DFT results

Calculations on $\mathrm{Ge_{N}}$ (next to 3 Al and 1 In) in Sc$_2$InAl$_3$N$_6$ [P31m] (1 in 18) with TPSS yield a total spin magnetic moment of the cell of 1 Bohr magnetons and a largest on-site spin moment of 0.276 Bohr magnetons.
With r²SCAN, we obtain for AuCu$_3$Sn$_4$ [P$\bar{3}$m1] a density of states within about 0.2 eV of the Fermi energy of 0.310 states/eV per atom.
With SevenNet-l3i5+D3(BJ) (machine-learned potential), we obtain for CsKSBr$_3$I$_3$ [R3m] an average volume per atom of 36.1 Å³/atom.
Experiment gives bulk Zr0.5Ti0.5O2 (alloy, Pbcn) a band gap of 3.65 eV (diffuse reflectance at room temperature). Calculations on an ordered Zr$_{0.5}$Ti$_{0.5}$O$_2$(100) slab [Pmma] (5.8 Å film) with PBEsol yield a computed minimum vertical band gap of 2.560 eV.